Calculated properties

At the r2SCAN+rVV10 with independent particles and HSE06's gap, where absorption reaches 1 per μm level, yellow-phase cesium tin iodide (space group Pnma, no. 62) (on the r2SCAN+rVV10 structure) (remark: by direct transitions alone, 0.11 eV above the indirect gap) shows a theoretical optical gap E<sub>opt</sub> of 2.79 eV.

At the r2SCAN+U with independent particles and HSE06's gap, where absorption reaches 1 per μm level, monoclinic CuMnO<sub>2</sub> (space group C2/m, no. 12) (on the r2SCAN+U structure) (remark: by direct transitions alone, 0.45 eV above the indirect gap) shows a theoretical optical gap E<sub>opt</sub> of 2.35 eV.

According to r2SCAN with independent particles and HSE06's gap, where absorption reaches 1 per μm, monoclinic Li<sub>2</sub>ZnSnSe<sub>4</sub> (space group Pc, no. 7) (on the r2SCAN structure) has a theoretical optical gap E<sub>opt</sub> of 2.63 eV. In the lab, it shows a band gap of 2.0 eV (powder, diffuse reflectance).

At the r2SCAN+rVV10 with independent particles and HSE06's gap, where absorption reaches 1 per μm level, cubic cesium tin trichloride (on the r2SCAN+rVV10 structure) shows a theoretical optical gap E<sub>opt</sub> of 1.17 eV. Experimentally, CsSnCl3 (Pm-3m) has an optical gap of 2.83 eV (at room temperature, by diffuse reflectance, on a powder).

At the G0W0 and the Bethe-Salpeter equation, for the lowest exciton, which may be dark or indirect level, orthorhombic Ba<sub>3</sub>Er<sub>2</sub>P<sub>4</sub>S<sub>16</sub> (space group Pbcn, no. 60) (on the r2SCAN structure) (remark: 4f levels left out) shows a theoretical optical gap E<sub>opt</sub> of 3.77 eV.

At the r2SCAN+U with independent particles and HSE06's gap, where absorption reaches 1 per μm level, cadmium ferrite (CdFe<sub>2</sub>O<sub>4</sub>) (on the r2SCAN+U structure) (remark: by direct transitions alone, 0.08 eV above the indirect gap) shows a theoretical optical gap E<sub>opt</sub> of 3.47 eV. When it is measured, the band gap is 2.3 eV (n-type).

At the r2SCAN+U with independent particles and HSE06's gap, where absorption reaches 1 per μm level, layered LiCoO2 (space group R-3m) (on the r2SCAN+U structure) (remark: by direct transitions alone, 0.08 eV above the indirect gap) shows a theoretical optical gap E<sub>opt</sub> of 4.31 eV.

At the r2SCAN+rVV10 with independent particles and HSE06's gap, where absorption reaches 1 per μm level, Ruddlesden-Popper Ba<sub>3</sub>Zr<sub>2</sub>S<sub>7</sub> (space group P4<sub>2</sub>/mnm, no. 136) (on the r2SCAN+rVV10 structure) (remark: by direct transitions alone, 0.22 eV above the indirect gap) shows a theoretical optical gap E<sub>opt</sub> of 1.79 eV. As measured, it has a band gap of 1.28 eV (single crystal, 295 K, photoluminescence peak).

At the r2SCAN with independent particles and HSE06's gap, where absorption reaches 1 per μm level, orthorhombic NaIn(TeO<sub>3</sub>)<sub>2</sub> (space group Pbca, no. 61) (on the r2SCAN structure) shows a theoretical optical gap E<sub>opt</sub> of 4.59 eV.

At the G0W0 and the Bethe-Salpeter equation, for the lowest exciton, which may be dark or indirect level, monoclinic samaria (space group C2/m, no. 12) (on the r2SCAN structure) (remark: estimated for the indirect exciton, with the direct one at 5.38 eV; 4f levels left out) shows a theoretical optical gap E<sub>opt</sub> of 5.24 eV. Experimentally, Sm2O3 (B-form, C2/m) has an optical gap of 5.04 eV (film, 298 K, UV absorption edge).

According to G0W0 and the Bethe-Salpeter equation, for the lowest exciton, which may be dark or indirect, orthorhombic mercury(II) chloride (space group Pnma, no. 62) (on the r2SCAN+rVV10 structure) has a theoretical optical gap E<sub>opt</sub> of 4.61 eV. In the lab, HgCl2 (Pnma) shows a band gap of 4.4 eV.

At the G0W0 and the Bethe-Salpeter equation, for the lowest exciton, which may be dark or indirect level, monoclinic YCd<sub>4</sub>O(BO<sub>3</sub>)<sub>3</sub> (space group Cm, no. 8) (on the r2SCAN structure) (remark: estimated for the indirect exciton, with the direct one at 4.08 eV) shows a theoretical optical gap E<sub>opt</sub> of 3.93 eV.

At the r2SCAN with independent particles and HSE06's gap, where absorption reaches 1 per μm level, natrotantite (Na<sub>2</sub>Ta<sub>4</sub>O<sub>11</sub>) (on the r2SCAN structure) (remark: by direct transitions alone, 0.14 eV above the indirect gap) shows a theoretical optical gap E<sub>opt</sub> of 5.19 eV. As measured, it has a band gap of 4.3 eV (powder).

At the r2SCAN with independent particles and HSE06's gap, where absorption reaches 1 per μm level, beta-magnesium silicide (on the r2SCAN structure) (remark: by direct transitions alone, 1.98 eV above the indirect gap) shows a theoretical optical gap E<sub>opt</sub> of 2.54 eV. Measurements on Mg2Si (Fm-3m) find a band gap of 0.77 eV (cubic).

At the r2SCAN with independent particles and G0W0's gap, where absorption reaches 1 per μm level, chalcopyrite zinc silicon phosphide (space group I-42d, no. 122) (on the r2SCAN structure) shows a theoretical optical gap E<sub>opt</sub> of 3.06 eV. Experimentally, it has a band gap of 2.1 eV (chalcopyrite).

At the G0W0 and the Bethe-Salpeter equation, for the lowest exciton, which may be dark or indirect level, NaBaP3O9 (space group P212121) (on the r2SCAN structure) shows a theoretical optical gap E<sub>opt</sub> of 8.03 eV.

At the r2SCAN with independent particles and HSE06's gap, where absorption reaches 1 per μm level, B3 beryllium telluride (on the r2SCAN structure) (remark: by direct transitions alone, 1.79 eV above the indirect gap) shows a theoretical optical gap E<sub>opt</sub> of 4.48 eV. Experiment gives it a band gap of 2.8 eV.

At the G0W0 and the Wannier-Mott model, for the lowest exciton, which may be dark or indirect level, chalcopyrite-type zinc germanium phosphide (on the r2SCAN structure) (remark: estimated for the indirect exciton, with the direct one at 2.08 eV, and with the binding by the Wannier–Mott model) shows a theoretical optical gap E<sub>opt</sub> of 1.97 eV. In the lab, ZnGeP2 (I-42d) shows a band gap of 2.2 eV.

At the G0W0 and the Wannier-Mott model, for the lowest exciton, which may be dark or indirect level, CsDyCdSe3 (space group Cmcm) (on the r2SCAN+rVV10 structure) (remark: with the binding by the Wannier–Mott model; 4f levels left out) shows a theoretical optical gap E<sub>opt</sub> of 3.61 eV. Experiment gives it a band gap of 2.57 eV (single crystal, (010) face).

At the r2SCAN+U with independent particles and G0W0's gap, where absorption reaches 1 per μm level, rutile MnF2 (space group P42/mnm) (on the r2SCAN+U structure) shows a theoretical optical gap E<sub>opt</sub> of 6.80 eV. Experiment gives MnF2 (P42/mnm) a band gap of 9.0 eV (rutile).

According to r2SCAN with spin-orbit coupling, by independent particles and with the shift to HSE06's gap, where absorption reaches 1 per μm, orthorhombic indium(I) iodide (space group Cmcm, no. 63) (on the r2SCAN+rVV10 structure) (remark: by direct transitions alone, 0.22 eV above the indirect gap) has a theoretical optical gap E<sub>opt</sub> of 1.59 eV.

At the G0W0 and the Wannier-Mott model, for the lowest exciton, which may be dark or indirect level, monoclinic titanium trisulfide (space group P2<sub>1</sub>/m, no. 11) (on the r2SCAN+rVV10 structure) (remark: with the binding by the Wannier–Mott model) shows a theoretical optical gap E<sub>opt</sub> of 1.05 eV. Measurements on it find an optical gap of 1.07 eV (at an unstated temperature, from the photocurrent's spectrum, on interconnected ribbons).

At the G0W0 and the Bethe-Salpeter equation, for the lowest exciton, which may be dark or indirect level, rhombohedral LiBaB<sub>9</sub>O<sub>15</sub> (space group R-3c, no. 167) (on the r2SCAN structure) shows a theoretical optical gap E<sub>opt</sub> of 7.89 eV.

At the r2SCAN with independent particles and HSE06's gap, where absorption reaches 1 per μm level, orthorhombic KV<sub>2</sub>O<sub>4</sub>(IO<sub>3</sub>)<sub>3</sub> (space group Ima2, no. 46) (on the r2SCAN structure) shows a theoretical optical gap E<sub>opt</sub> of 2.86 eV.

At the G0W0 and the Wannier-Mott model, for the lowest exciton, which may be dark or indirect level, CsErZnTe3 (space group Cmcm) (on the r2SCAN+rVV10 structure) (remark: with the binding by the Wannier–Mott model; 4f levels left out) shows a theoretical optical gap E<sub>opt</sub> of 2.66 eV. Measurements on CsErZnTe3 (Cmcm) find a band gap of 2.12 eV (approximate value).

At the r2SCAN with independent particles and HSE06's gap, where absorption reaches 1 per μm level, orthorhombic strontium indate (space group Pnma, no. 62) (on the r2SCAN structure) (remark: by direct transitions alone, 0.31 eV above the indirect gap) shows a theoretical optical gap E<sub>opt</sub> of 3.78 eV. Measurements on it find a band gap of 3.67 eV (orthorhombic, powder, diffuse reflectance).

At the r2SCAN+rVV10 with independent particles and HSE06's gap, where absorption reaches 1 per μm level, monoclinic AuTeI (space group P2<sub>1</sub>/c, no. 14) (on the r2SCAN+rVV10 structure) (remark: by direct transitions alone, 0.07 eV above the indirect gap) shows a theoretical optical gap E<sub>opt</sub> of 1.46 eV. As measured, AuTeI (P21/c) has an optical gap of 0.9 eV (approximate value, spectral reflectance).

At the G0W0 and the Bethe-Salpeter equation, for the lowest exciton, which may be dark or indirect level, M'-yttrium tantalate (on the r2SCAN structure) (remark: estimated for the indirect exciton, with the direct one at 5.45 eV) shows a theoretical optical gap E<sub>opt</sub> of 5.01 eV. In the lab, it shows an optical gap of 5.1 eV (at an unstated temperature, from absorption and luminescence, on a powder).

At the r2SCAN+rVV10 with independent particles and HSE06's gap, where absorption reaches 1 per μm level, hexagonal La<sub>3</sub>CuGeSe<sub>7</sub> (space group P6<sub>3</sub>, no. 173) (on the r2SCAN+rVV10 structure) (remark: by direct transitions alone, 0.36 eV above the indirect gap) shows a theoretical optical gap E<sub>opt</sub> of 2.51 eV. As measured, it has a band gap of 2.0 eV (hexagonal, approximate value).

According to G0W0 and the Bethe-Salpeter equation, for the lowest exciton, which may be dark or indirect, monazite-type strontium selenate (on the r2SCAN structure) has a theoretical optical gap E<sub>opt</sub> of 5.93 eV.

According to r2SCAN with independent particles and HSE06's gap, where absorption reaches 1 per μm, chalcopyrite copper aluminum disulfide (on the r2SCAN structure) has a theoretical optical gap E<sub>opt</sub> of 3.35 eV. As measured, it has a band gap of 3.5 eV (chalcopyrite).

According to r2SCAN+rVV10 with independent particles and HSE06's gap, where absorption reaches 1 per μm, Sn2P2Se6 (space group P21/c) (on the r2SCAN+rVV10 structure) (remark: by direct transitions alone, 0.29 eV above the indirect gap) has a theoretical optical gap E<sub>opt</sub> of 2.00 eV. Measurements on it find a band gap of 1.73 eV (single crystal).